Calculated properties

formula & space group & system & method & remark & computed E_gap [eV] & measured \\
\hline
cubic magnesium germanide & - & single point on the r2SCAN geometry & mTASK & - & 0.89 & band gap 0.57 eV (0 K, indirect) \\
monoclinic chromium(III) chloride & - & structure optimized with r2SCAN+rVV10+U & G0W0 from r2SCAN & - & 4.11 & optical gap 3.1 eV (monoclinic layered, optical transmission) \\
B20 MnSi & P213 & - & r2SCAN0 & - & 0.00 & band gap 0 eV (a metal, no gap) \\
Cs2Sb & Pnma & - & B3LYP & - & 0.91 & - \\
demicheleite-(I) (bismuth sulfoiodide) & - & structure relaxed with r2SCAN+rVV10 & HSE06 & it relaxed far from the starting structure & 2.48 & optical gap 1.58 eV (light polarised E perpendicular to c) \\
ErBiW2O9 & Pnma & single point on the r2SCAN geometry & CAM-B3LYP & 4f levels left out & 7.20 & - \\
Sm2Ti2O5S2 & I4/mmm & - & revPBE+D3 & 4f levels left out & 0.89 & band gap 2.0 eV (approximate value) \\
Bi2CdS4 & C2/m & - & HSE06 & - & 2.20 & - \\
AsSeI & P21/c & on the r2SCAN+rVV10 structure & G0W0 from r2SCAN & - & 2.24 & - \\
Ba2GdInSe5 & Cmc21 & on the r2SCAN+rVV10 structure & LC-ωPBE & - & 6.63 & band gap 2.24 eV (diffuse reflectance) \\
Ag2MoO4 & Fd-3m & on the r2SCAN structure & r2SCANh & - & 3.30 & optical gap 3.38 eV (the highest of five samples, the lowest being 3.30 eV, at an unstated temperature, by diffuse reflectance, on a powder) \\
K2Ca(CO3)2 & R-3m & - & HSEsol & - & 6.22 & - \\
m-lanthanum vanadate & - & - & vdW-DF2 & - & 3.28 & band gap 3.5 eV (monoclinic monazite, powder) \\
NdGaO3 & Pnma & - & vdW-DF2 & 4f levels left out & 2.86 & band gap 3.8 eV (single crystal) \\
chalcopyrite copper gallium sulfide & I-42d & single point on the r2SCAN geometry & HISS & - & 2.73 & band gap 2.48 eV (chalcopyrite, polycrystal, 300 K, direct, photoacoustic spectroscopy) \\
monoclinic gallium telluride & - & - & optB86b-vdW & - & 0.74 & band gap 1.66 eV (298 K) \\
Bi2I4O13 & P212121 & single point on the r2SCAN geometry & B3LYP & - & 4.83 & - \\
columbite-type nickel niobate & - & after r2SCAN+U structural relaxation & HISS & - & 4.96 & band gap 2.2 eV (columbite-type orthorhombic) \\
Rb2Cu2TiS4 & P42/mcm & on the r2SCAN structure & r2SCAN with its own U and V & - & 1.96 & band gap 2.19 eV (optical absorption) \\
Bi7O5F11 & C2 & - & HSE06, corrected for spin-orbit coupling & it relaxed far from the starting structure & 4.73 & band gap 4.05 eV (UV-vis diffuse reflectance) \\
beta-selenium tetrachloride & - & - & rVV10 & - & 2.63 & - \\
K2EuSiSe5 & P21/c & structure relaxed with r2SCAN+rVV10 & r2SCAN0 & - & 2.90 & band gap 2.0 eV (monoclinic) \\
Tl2SnS3 & C2/m & on the r2SCAN+rVV10 structure & QSGW & - & 2.17 & band gap 1.44 eV (indirect) \\
Fe3Al2Si3O12 & Ia-3d & - & HSE06+D3 & D3 may have made this false & 3.86 & - \\